First-principles data

When titanium selenide (Ti5Se4) (I4/m) is calculated with PET-OMAD-S (machine-learned potential), the cell volume per atom is 17.6 Å³ per atom.
We ran DFT (PBEsol) on a (110)-oriented surface of Sc5Ag4In intermetallic (P4/mmm) (4.8 Å slab) and found that its work function Φ is 3.71 eV.
We ran r²SCAN+D3(BJ) on Zr2SeTe3 (Pm) and found that its a is 6.656 Å, its b-axis lattice constant is 3.932 Å, its length of lattice vector c is 6.809 Å, its mass density is 6.004 g cm⁻³, its nearest-neighbor distance averaged over all atoms is 2.794 Å and its conventional unit-cell parameter β is 90.31 deg.
We ran DFT-LDA on a Nb_Hf center in hafnium germanide (Hf2Ge) (I4/mcm) (1 out of 16) (remark: doubtful: it includes the strain energy of another functional's geometry) and found that its energy of substitution is 0.28 eV.
When a freestanding sheet of Bi5SbS2Te7 (Cm) (1L nanosheet) is calculated with HSE06+D3(BJ), the calculated minimum direct energy gap is 1.475 eV and the hole effective mass m_h* harmonically averaged over directions is 0.521 m0.
We ran HSE12+SOC on a film with its surfaces parallel to the (11-20) planes of LaAgPb intermetallic (≈7 Å thick, Ag → Mg substitution at the outermost Ag sites) and found that its calculated band gap is 0.00 eV.
We ran PET-OMAD-S+D3(BJ) (machine-learned potential) on Al3As2Sb (Pmn2_1) and found that its θ_D from elastic constants is 323.5 K.
We ran r2SCAN meta-GGA on CaNi2Cu4 intermetallic (I4/mmm) and found that its a is 6.224 Å, its length of lattice vector c is 4.799 Å, its mass density is 7.354 g cm⁻³, its nearest-neighbor distance averaged over all atoms is 2.459 Å and its shortest nearest-neighbor distance is 2.400 Å.
We ran r²SCAN+rVV10 on the (100) surface of Cs2SrPb2Se4 (C2/m) (8.3 Å film) and found that its VBM depth below vacuum is 4.54 eV.
We ran r2SCAN meta-GGA on a neutral V_Ni center (site 2 of 4) in lanthanum nickel silicide (La2Ni9Si) (Cmmm) (36-atom simulation cell) and found that its average outward relaxation of the first-neighbor shell around the defect is 0.058 Å and its maximum atomic displacement in the host lattice is 0.099 Å.
When niobium gold zinc carbide (Nb4AuZnC2) (P-6m2) is calculated with BLYP, the near-Fermi-level density of states (DOS, window half-width ≈ 0.4 eV) is 0.514 states/eV per atom.
When manganese iron cobalt carbide (Mn2FeCoC4) (C2) is calculated with DFT (PBEsol), the cell volume per atom is 9.5 Å³ per atom.
We ran BEEF-vdW on the (110) surface of Ti4WCo3 (P4/mmm) (8.5 Å film) (remark: doubtful: it includes the strain energy of another functional's geometry) and found that its specific surface energy is 2.17 J/m2.
In experiments on ZrO (Fm-3m), the volume is 12.33 Å³/atom (diffraction). We ran r2SCAN meta-GGA on zirconium oxide (ZrO) (C2/m) and found that its cell volume per atom is 13.7 Å³ per atom.
When a (10-10)-oriented surface of RhCu5 intermetallic (R32) (7.6 Å slab) is calculated with HSE12 (remark: doubtful: it includes the strain energy of another functional's geometry), the specific surface energy is 1.64 J/m2.
We ran PET-OMat-S (machine-learned potential) on a Se_Br center in Zn2PBr (P-4m2) (1 out of 8) and found that its energy of substitution is 0.35 eV.
We ran HSE03 on the (11-20) surface of Hf4C2SiGe (P-6m2) (4.9 Å film) and found that its near-Fermi-level density of states (DOS, window half-width ≈ 0.2 eV) is 0.584 states/eV per atom.
We ran r²SCAN+D3(BJ)-ATM on a (10-10)-oriented surface of CaMgCu intermetallic (P-62m) (6.5 Å slab) and found that its specific surface energy is 0.97 J/m2.
We ran HSE06 hybrid DFT on a neutral Ta vacancy in Ta2Mn (I4/mmm) (27-atom cell, Ta-rich) (remark: doubtful: it includes the strain energy of another functional's geometry) and found that its formation energy E_f is 5.19 eV.
When chromium cobalt nickel sulfide (Cr2Co3Ni3S8) (F222) is calculated with PET-OMat-S (machine-learned potential), the formation energy from the elements is -0.54 eV/atom.
We ran PET-OMAD-S (machine-learned potential) on a Mg_Al center in NiAs-type AlAs (1 out of 18) and found that its energy of substitution is -0.18 eV.
We ran DFT (PBEsol) on a Na_Ba center in barium lanthanum ruthenium oxide (Ba2LaRuO6) (P-1) (1 out of 6) (remark: not the ground state; doubtful: the cell isn't fully relaxed) and found that its cell spin magnetic moment is 2.743 Bohr magnetons and its highest spin magnetic moment among all atomic sites is 1.415 Bohr magnetons.
When zirconium titanium tin sulfide (ZrTiSnS6) (R3) is calculated with rVV10, the cell volume per atom is 22.3 Å³ per atom.
We ran r2SCAN meta-GGA on a (100)-oriented surface of WMo intermetallic (P4/nmm) (4.4 Å slab) and found that its specific surface energy is 3.12 J/m2.